hexagonal close-packed thulium; r²SCAN+D4; elastic stiffness c33 90.1 GPa; elastic stiffness c44 33.3 GPa; elastic stiffness c66 30.9 GPa [lab value: C33 = 81.5 GPa (ultrasonic velocities at room temperature), C44 = 28.2 GPa (ultrasonic velocities at room temperature)]
Ba₂SmInTe₅ [Cmc2₁], lattice parameters and atomic positions from r2SCAN+rVV10; DD-RSH-CAM (remark: 4f levels left out); calculated minimum vertical gap between the valence and conduction bands 1.60 eV
Tl₂CdSnSe₄ [I4̄2m]; HSEsol; calculated minimum vertical gap between the valence and conduction bands 0.96 eV [lab value: band gap = 1.39 eV (optical)]
melilite-type Sr₂CdGe₂OS₆; PBEsol; unit-cell parameter a 9.594 Å; c lattice constant 6.145 Å [lab value: a = 9.608 Å (single crystal, 296 K, single-crystal X-ray diffraction)]
wurtzite-stannite Cu₂MgSiS₄; rVV10; unit-cell parameter a 7.613 Å; b lattice parameter 6.481 Å; c lattice constant 6.243 Å [lab value: a = 7.563, b = 6.448, c = 6.179 Å (single crystal, single-crystal X-ray diffraction, on the paper's own axes)]
α-tristrontium phosphate [R3̄m]; optB88-vdW; bulk modulus B 95 GPa [lab value: bulk modulus = 89.5 GPa (powder, room-temperature synchrotron XRD in multianvil press to 20 GPa)]
tetragonal Na3PS4 [P-421c]; r²SCAN+D3 (remark: the highest polar mode's); zone-center TO phonon frequency 565 cm^-1
wolframite-type zinc tungsten oxide; PBE0; E_f -1.97 eV atom⁻¹ [lab value: formation enthalpy = -1230.9 kJ/mol (monoclinic, 298 K)]
Bi₃(TeO₆)(BO₃) [P6₃]; revTPSS; unit-cell parameter a 8.827 Å; c lattice constant 5.825 Å [lab value: a = 8.751, c = 5.898 Å (293 K, diffraction)]
osmium [P6₃/mmc]; optB88-vdW; G_iso 252 GPa; Young's modulus (isotropic average) 623 GPa; Poisson's ratio of a randomly oriented polycrystal 0.237; elastic stiffness c11 714 GPa; elastic stiffness c12 221 GPa; elastic stiffness c13 220 GPa [lab value: shear modulus = 275.2 GPa (single crystal, Hill average of measured single-crystal constants), Young's modulus = 620 GPa (hexagonal, 298 K), Poisson's ratio = 0.25 (hcp, 298 K, annealed), C11 = 749.5 GPa (single crystal, 300 K), C12 = 229.9 GPa (single crystal, 300 K), C13 = 217.8 GPa (single crystal, 300 K)]
Ba₃MgSb₂O₉ [P6₃/mmc]; PBE0; unit-cell parameter a 5.850 Å; c lattice constant 14.447 Å [lab value: a = 5.844, c = 14.409 Å (diffraction)]
strontium magnesium tetrafluoride [P2₁]; vdW-DF3-opt2; unit-cell parameter a 7.492 Å; b lattice parameter 16.942 Å; c lattice constant 7.805 Å; β angle 104.96 °
Mn₃B₄ [Immm]; vdW-DF-cx; spin moment per Mn atom 1.60 μ_B [lab value: ordered moment = 2.92 μB (orthorhombic, for Mn, 4.2 K, Mn I site)]
α-beryllium dihydride; HSE06; E_f -0.08 eV atom⁻¹ [lab value: BeH2 (phase not stated): formation enthalpy = -19.3 kJ/mol, or -0.0667 eV/atom]
rock-salt SrTe [Fm-3m]; HSE06, corrected for spin-orbit coupling; E_f -1.95 eV atom⁻¹
tetragonal zircon bismuth orthovanadate [I4₁/amd]; SCAN; bulk modulus B 125 GPa [lab value: BiVO4 (C2/c): bulk modulus = 150 GPa]
gamma-Ge3N4 [Fd-3m], on the r2SCAN structure; G₀W₀@HSE06; calculated minimum vertical gap between the valence and conduction bands 3.94 eV
Hg₃AsS₄Cl [P6₃mc]; PBE; calculated bandgap 1.60 eV [lab value: optical gap = 2.41 eV (taken as an indirect gap, at room temperature, from a Tauc plot of absorption, on a single crystal)]
empressite (AgTe); optB86b-vdW; E_f -0.01 eV atom⁻¹
double perovskite Ca₂AlTaO₆; HSEsol; E_f -3.28 eV atom⁻¹
GdScS₃ [Pnma]; PBE0; calculated bandgap 3.52 eV [lab value: band gap = 2.1 eV (optical band gap)]
antifluorite potassium monoxide; rVV10; volume 21.8 Å^3/atom [lab value: volume = 22.22 Å³/atom (diffraction)]
rock-salt europium monoselenide; BLYP (remark: the same as its TO mode, since it is a metal in this method); Γ-point LO phonon wavenumber 114 cm^-1 [lab value: zone-centre LO phonon = 182 cm⁻¹ (cubic, 300 K, IR measurement)]
B2 MgAg [Pm-3m]; r²SCANh; bulk modulus B 70 GPa [lab value: bulk modulus = 68.6 GPa (beta', single crystal, 77 K, from single-crystal elastic constants)]
Fe3Al [Fm-3m]; BEEF-vdW; volume 12.1 Å^3/atom
alpha-beryllium monoxide; vdW-DF-cx (remark: without LO-TO splitting); maximum zone-center phonon frequency (no LO-TO splitting) 868 cm^-1 [lab value: highest zone-centre phonon = 1097 cm⁻¹ (bromellite, Raman)]
AlB2-type vanadium diboride; rev-vdW-DF2; volume 7.8 Å^3/atom [lab value: volume = 7.93 Å³/atom (295 K, diffraction)]
trigonal Te [P3121]; vdW-DF-cx; unit-cell parameter a 4.321 Å; c lattice constant 6.002 Å [lab value: a = 4.457, c = 5.929 Å (selenium type, hexagonal)]
DyCuGe [P6₃mc]; r²SCAN+rVV10; unit-cell parameter a 4.207 Å; c lattice constant 7.211 Å [lab value: a = 4.231, c = 7.179 Å (polycrystal, 300 K, powder XRD)]
K₆Yb₃P₅S₂₀ [C2/c]; PBE; net magnetization 0.09 μB per atom
AlV4S8 [F-43m]; vdW-DF2; calculated bandgap 0.00 eV
IrO2 [P42/mnm]; rev-vdW-DF2; E_f -0.94 eV atom⁻¹ [lab value: formation enthalpy = -240.2 kJ/mol]